When Pb₆C₅Ge (space group P3m1, no. 156) (at 4.5 GPa) is calculated with AM05 (remark: doubtful), the density of states within about 0.4 eV of the Fermi level is 0.193 states/eV per atom.
We ran DFT-PBEsol on Li2HfO3 (space group C2/m) (+3% biaxial strain in the (001) plane) and found that its energy relative to the unstrained cell is 18.16 meV/atom and its mean in-plane stress, positive in tension is 8.538 GPa.
When HfSnP₂I₂ (space group Pm, no. 6) is calculated with DFT-PBEsol, the density of states within about 0.2 eV of the Fermi level is 0.328 states/eV per atom.
We ran PET-OMAD-S (machine-learned potential) on In3Ga (space group Cmmm) (remark: doubtful: it relaxed to a cell whose proportions differ from the given one's by over 8%) and found that its energy of formation is 0.03 eV per atom.
We ran SCAN on cubic STO (space group Pm-3m, no. 221) (+1.5% uniaxial strain along [111]) (remark: doubtful: it includes the strain energy of another functional's geometry) and found that its energy relative to the unstrained cell is -2.304 meV/atom.
When Ba₃SiS (space group Pm-3m, no. 221) is calculated with DFT-PBE, the density is 3.675 g/cm³, the mean distance to the nearest neighbour is 3.235 Å, the lattice constant a is 5.975 Å and the mean distance from the S site to its 6 nearest neighbours is 2.988 Å.
When Bi₃Te₂O (space group P-3m1, no. 164) is calculated with MACE-MPA-0 (machine-learned potential) (remark: doubtful: it includes the strain energy of another functional's geometry), the energy of formation is -0.35 eV per atom.
We ran DFT-r2SCAN on antifluorite magnesium germanide (space group Fm-3m, no. 225) and found that its computed smallest direct gap is 1.691 eV. In experiments on it, the smallest direct gap is 1.64 eV.
We ran revPBE+SOC on rock-salt zirconium mononitride (space group Fm-3m, no. 225) (+2% biaxial strain in the (001) plane) and found that its computed band gap is 0.00 eV. In the lab, unstrained ZrN (NaCl type, Fm-3m) shows a band gap of 0 eV (a metal, no gap).
When CaPbTi₂O₆ (space group P4/mmm, no. 123) is calculated with DFT-r2SCAN, the computed band gap is 2.34 eV.
When marcasite-type RuAs2 (space group Pnnm) (+1% biaxial strain in the (001) plane) is calculated with HSE06@PBE, the computed band gap is 0.96 eV. Experiment gives unstrained RuAs2 (Pnnm) an optical gap of 0.8 eV (powder, 295 K, approximate, diffuse reflectance).
When Cd4STe2Se (space group Pmm2) is calculated with MACE-MPA-0 (machine-learned potential), the energy of formation is -0.54 eV per atom.
We ran DFT-PBEsol on Ba2SrTi3O9 (space group P4mm) and found that its computed smallest direct gap is 2.095 eV.
We ran DFT-PBEsol on PbCaSb₄O₁₂ (space group P-31m, no. 162) and found that its density is 6.081 g/cm³, its mean distance to the nearest neighbour is 2.058 Å, its lattice constant a is 5.302 Å, its lattice constant c is 10.39 Å and its mean distance from the Pb site to its 6 nearest neighbours is 2.552 Å.
We ran vdW-DF-cx on 3R-MoS2 (space group R3m) (+1.5% shear strain between [0001] and [11-20]) and found that its computed smallest direct gap is 1.768 eV.
When ordered Cd₀.₅Mg₀.₅Te (space group R3m, no. 160) is calculated with PW91, the volume is 35.6 Å³ per atom.
When Sb2MnFeO6 (space group R3) (+3% uniaxial strain along [0001]) is calculated with SevenNet-l3i5 (machine-learned potential), the volume is 13.6 Å³ per atom.
When AuNiPdSn (space group P3m1) is calculated with DFT-PBEsol, the mean Fermi velocity is 3.838 10⁵ m/s.
When GaAlSe3 (space group Pmn21) is calculated with DFT-PBEsol, the energy of formation is -0.55 eV per atom.
When PtSn₃S₅Se₃ (space group Pm, no. 6) is calculated with PBE+D3(BJ), the mean distance from the Pt site to its 6 nearest neighbours is 2.437 Å.
We ran DFT-PBE on a 2D sheet of niobium ditelluride (NbTe₂) (on the lattice of MoTe2) and found that its density of states within about 0.2 eV of the Fermi level is 1.280 states/eV per atom.
We ran DFT-PBEsol on AgTlTe (space group Pnma, no. 62) and found that its lattice constant a is 8.581 Å, its lattice constant b is 4.829 Å, its lattice constant c is 7.768 Å, its density is 9.076 g/cm³ and its mean distance to the nearest neighbour is 2.936 Å. As measured, it has a = 8.775, b = 4.867, c = 7.763 Å (diffraction, on the paper's own axes).
When MnFe₃Pt₂Ni₂ (space group Pmmm, no. 47) is calculated with PET-OMat-S (machine-learned potential), the energy of formation is -0.13 eV per atom.
When MnPt2Pd9 (space group P-3m1) is calculated with DFT-PBEsol, the largest spin moment on one atom is 3.928 μB.